DFT results

## Rb2MgI4 [No. 139]
DFT (r2SCAN) results
lattice constant a: 5.817 Å
lattice constant c: 18.23 Å
density: 3.785 g/cm³
mean distance to the nearest neighbour: 3.127 Å
mean distance from I to its nearest neighbour: 2.917 Å

## strontium orthogermanate [No. 11], pressurized to 6 GPa
DFT (r2SCAN) results
lattice constant a: 5.541 Å
lattice constant b: 5.604 Å
lattice constant c: 6.928 Å
density: 5.133 g/cm³
mean distance to the nearest neighbour: 1.943 Å
shortest distance from O to its first shell of neighbours: 1.740 Å

## Nb3Au2 [No. 139], (001) plane strained biaxially by -1.2%
DFT (r2SCAN) results
lattice constant a: 3.361 Å
lattice constant c: 15.47 Å
density: 12.78 g/cm³
mean distance to the nearest neighbour: 2.831 Å
shortest distance from Nb to its first shell of neighbours: 2.830 Å
longest distance from Nb to its first shell of neighbours: 3.361 Å
experiment: unstrained Nb3Au2 (I4/mmm): a = 3.38, c = 15.18 Å (diffraction)

## Mg6Ga3Si2Ge [C2]
DFT (r2SCAN) results
lattice constant a: 8.898 Å
lattice constant b: 9.557 Å
lattice constant c: 5.679 Å
density: 3.462 g/cm³
mean distance to the nearest neighbour: 2.590 Å
β of the conventional cell: 106.0 °

## LiYCl4 [No. 12], -1% [010] uniaxial strain
HSE06+D3 results
lattice constant a: 13.78 Å
lattice constant b: 3.873 Å
lattice constant c: 6.625 Å
density: 2.560 g/cm³
mean distance to the nearest neighbour: 2.607 Å
shortest distance from Li to its first shell of neighbours: 2.584 Å

## In3BN3P [No. 156], (11-20) plane strained biaxially by +2%
DFT (r2SCAN) results
lattice constant a: 3.489 Å
lattice constant c: 11.74 Å
density: 5.842 g/cm³
mean distance to the nearest neighbour: 2.005 Å
shortest distance from In to its first shell of neighbours: 2.161 Å
longest distance from In to its first shell of neighbours: 2.175 Å

## InAlWO6 [No. 163]
DFT (r2SCAN) results
lattice constant a: 4.982 Å
lattice constant c: 9.186 Å
density: 7.091 g/cm³
mean distance to the nearest neighbour: 1.932 Å
shortest distance from Al to its first shell of neighbours: 1.897 Å
longest distance from Al to its first shell of neighbours: 1.897 Å

## MgCoB [P4/nmm]
DFT (r2SCAN) results
lattice constant a: 3.497 Å
lattice constant c: 5.665 Å
density: 4.509 g/cm³
mean distance to the nearest neighbour: 2.208 Å